HSE06@PBE predicts that AgBiSeTe (space group #160) (-1.2% biaxial strain in the (11-20) plane) has a theoretical smallest direct gap of 1.483 eV. HSE06@PBE predicts that cristobalite-type BPO4 (space group I-4) (on the lattice of BAsO4) has a theoretical smallest direct gap of 9.058 eV. WC gives Cs2YAgF6 (space group Fm-3m) (+3% biaxial strain in the (110) plane) a theoretical smallest direct gap of 3.485 eV. Experimentally, unstrained In2O3 (Ia-3) has a band gap of 2.6 eV. HSE06@PBE gives corundum-type diindium trioxide (space group #167) (+1% biaxial strain in the (0001) plane) a theoretical smallest direct gap of 2.627 eV. PBEsol predicts that Hf2ZrTiO8 (space group I-4) (+1.2% biaxial strain in the (100) plane) has a theoretical smallest direct gap of 3.555 eV. LDA gives Al5GaN6 (space group #157) (-4.5% uniaxial strain along [0001], other dimensions held) a theoretical smallest direct gap of 3.922 eV. PW91 gives Sc5In2N7 (space group #12) a theoretical smallest direct gap of 0.916 eV. B3LYP gives PbGe3Se4 (space group Pm) (+3% biaxial strain in the (001) plane) a theoretical smallest direct gap of 2.022 eV. In the lab, unstrained Ba2YNbO6 (Fm-3m) shows a band gap of 3.8 eV (powder, diffuse reflectance). rev-vdW-DF2 predicts that barium yttrium niobate (space group #225) (+2% biaxial strain in the (111) plane) has a theoretical smallest direct gap of 2.710 eV. HSE06@PBE gives Mg2STe (space group P-4m2) a theoretical smallest direct gap of 2.503 eV. In the lab, TiO2 (anatase, I41/amd) shows a smallest direct gap of 3.5 eV. GW (G₀W₀@LDA) gives titanium(IV) oxide (space group #137) a theoretical smallest direct gap of 3.956 eV. r2SCAN predicts that CuH2AsO4 (space group #33) (-1.5% uniaxial strain along [010]) has a theoretical smallest direct gap of 0.454 eV. HSE06@PBE gives W3MoSe8 (space group #187) (at 4 GPa) a theoretical smallest direct gap of 2.032 eV. GW (G₀W₀@PBEsol) gives GeSi2O6 (space group #5) a theoretical smallest direct gap of 7.645 eV. Experimentally, unstrained WO3 (P21/c) has a smallest direct gap of 3.5 eV (direct optical gap, photoelectrochemical). HSE06 predicts that cubic tungstia (+2% biaxial strain in the (001) plane) has a theoretical smallest direct gap of 2.497 eV. vdW-DF-cx gives ZnSiN2 (space group P3m1) (-0.75% biaxial strain in the (0001) plane) a theoretical smallest direct gap of 0.798 eV. PBE predicts that SnSi4C5 (space group #156) has a theoretical smallest direct gap of 2.216 eV. PBE0@PBE predicts that Hf3SnO8 (space group #25) has a theoretical smallest direct gap of 5.000 eV. HSE06@PBE predicts that CdHfP2 (space group #160) (at 1 GPa) has a theoretical smallest direct gap of 2.534 eV. HSE06 predicts that SrCaHf2O6 (space group I-42m) has a theoretical smallest direct gap of 5.783 eV. HSE06 predicts that Cs2LiInCl4 (space group P4mm) (on the lattice of Cs2LiAgCl4) has a theoretical smallest direct gap of 3.269 eV. HSE06 predicts that a two-dimensional crystal of In2TeSe has a theoretical smallest direct gap of 2.056 eV. PBE predicts that HfZr2O6 (space group #5) (-1% uniaxial strain along [001]) has a theoretical smallest direct gap of 4.663 eV. PBE0@PBE gives NaSeH (space group #57) a theoretical smallest direct gap of 4.016 eV.